PET-OMAD-S+D3(BJ) (machine-learned potential) gives a nanosheet of ZrSSe (two layers, turned 180°, S over Zr) an interlayer binding energy of the bilayer of 0.635 J/m^2. PBE predicts that rutile VO₂ (space group P4₂/mnm) has a magnetic moment per atom of 0.33 μB/atom. PBEsol gives Ca₂ScReO₆ (space group Fm3̄m) a formation energy from the elements of -2.65 eV/atom. PET-OMAD-S (machine-learned potential) gives Ta₆BSi₂ (space group P6̄2m) a C44 of 121.3 GPa, a max. Γ phonon freq. (computed cell) of 635.7 cm⁻¹, a νH of 0.276, a longitudinal sound velocity vl (polycrystalline) of 4.978 km s⁻¹, a transverse elastic wave velocity in the polycrystal of 2.767 km s⁻¹ and a Debye characteristic temperature from elastic data of 370.9 K. PBE gives Co₂AgPd (space group P6̄m2) (4 + 4 superlattice) a DOS near EF (about ±0.4 eV) of 1.123 states/eV per atom, an electron spin polarization in an energy window around EF of -73.13 % and a largest on-site spin moment of 1.948 μB. LDA gives NaAgIn₂Se₄ (space group Pc) (2 + 2 superlattice) (remark: doubtful: it includes the strain energy of another functional's geometry) a formation energy from the elements of -0.55 eV/atom. PET-OMat-S (machine-learned potential) predicts that MnP (space group Pnma) has a cell volume per atom of 12.1 Å³/atom. When MnP (Pnma) is measured, the volume is 12.34 Å³/atom (diffraction). HSE06 gives a nanosheet of InTe a calculated electronic band gap of 2.34 eV. PBE gives ordered NaGa₀.₅Al₀.₅O₂ (space group P3̄m1) a D_calc of 3.533 g/cm3, an average nearest-neighbor distance ⟨dNN⟩ of 2.029 Å, a lattice parameter a of 2.999 Å, a c of 12.47 Å and a mean Na–neighbor distance (2 nearest neighbors) of 2.109 Å. LDA predicts that Hf₂Ti₂CN (space group P2) (2 + 2 superlattice) has a cell volume per atom of 13.9 Å³/atom. r²SCAN gives ZrSnO4 (space group P21/c) a cell volume per atom of 12.5 Å³/atom. PBE+D3 predicts that Li4In2SbAs (space group P4/mmm) (1 + 1 superlattice) (remark: doubtful) has a DOS near EF (about ±0.4 eV) of 0.279 states/eV per atom. SCAN gives ordered In₀.₅Ga₀.₅Sb₀.₇₅As₀.₂₅ (space group Pm) (2 + 2 superlattice) (remark: doubtful: it includes the strain energy of another functional's geometry) a formation energy from the elements of -0.14 eV/atom. r²SCAN gives ordered TaWGe₀.₅Si₃.₅ (space group Imm2) (1 + 1 superlattice) a mean Ta–neighbor distance (10 nearest neighbors) of 2.662 Å. HSEsol predicts that a sheet of WS2 (two layers, parallel, S over W) (remark: doubtful) has an EA of 3.79 eV. PET-OMat-S (machine-learned potential) gives TiGaAl2Sb2As2 (space group Pmm2) (4 + 4 superlattice) a Voigt–Reuss–Hill shear modulus of 14.75 GPa and a Young's modulus (Voigt–Reuss–Hill average) of 40.57 GPa. PBE predicts that CoNiGeSi (space group Pmm2) (remark: doubtful: it includes the strain energy of another functional's geometry) has a formation energy from the elements of -0.24 eV/atom. optB88-vdW gives TiTa₂VC₂ (space group Pm) a DOS near EF (about ±0.4 eV) of 0.463 states/eV per atom. PBE gives ordered ScGa₀.₅Al₀.₅O₃ (space group R3) (remark: doubtful) an orientationally averaged effective hole mass (harmonic average) of 1.322 m_0. PET-OMat-S (machine-learned potential) predicts that ordered Hf₁.₅Zr₁.₅CN (space group R3) (1 + 1 superlattice) has a formation energy from the elements of -1.10 eV/atom. r²SCAN predicts that hcp Ni (space group P63/mmc) (remark: doubtful) has a magnetic moment per atom of 0.72 μB/atom. In experiments on Ni (Fm-3m), the saturation moment per atom is 0.62 μB (ground state). PBEsol gives ordered NaMgSb₀.₅As₀.₅ (space group Pccm) (2 + 2 superlattice) a mean Sb–neighbor distance (9 nearest neighbors) of 3.107 Å. PBE+D3(BJ) predicts that SbAsS₂I₂ (space group Pmc2₁) (4 + 4 superlattice) (remark: doubtful) has an orientationally averaged effective hole mass (harmonic average) of 1.137 m_0. PBEsol predicts that ordered In₀.₅Al₀.₅As₀.₇₅Sb₀.₂₅ (space group C2) has a mean In–neighbor distance (4 nearest neighbors) of 2.681 Å. PBE+D3(BJ) gives a sheet of HfS2 a formation energy from the elements of -1.60 eV/atom. LDA predicts that a nanosheet of MoS₂ (two layers, turned 180°, S over Mo) has a VBM depth below vacuum of 5.64 eV. HSE06@PBE gives MgCdSi2As2P2 (space group P-4) (2 + 2 superlattice) a calculated electronic band gap of 1.99 eV. PBE predicts that ordered BaZr₀.₅Ti₀.₅O₃ (space group P4/mmm) (1 + 1 superlattice) (remark: doubtful) has a conduction-band effective mass of 0.70 m_0. PBE predicts that LaCoNiGe2 (space group P4/nmm) (1 + 1 superlattice) has a DOS near EF (about ±0.4 eV) of 0.815 states/eV per atom, an electron spin polarization in an energy window around EF of 3.85 % and a largest on-site spin moment of 0.615 μB. rev-vdW-DF2 gives a nanosheet of Cr₂Se₂Te (two layers, parallel, Te over a deeper Se) a magnetic moment per atom of 1.21 μB/atom. LDA gives a nanosheet of ZrS₂ (two layers, parallel, S over Zr) a VBM depth below vacuum of 6.45 eV. r2SCAN+rVV10 gives ordered MoTe₀.₅S₀.₅Se (space group R3m) (1 + 1 superlattice) an orientationally averaged effective hole mass (harmonic average) of 0.912 m_0.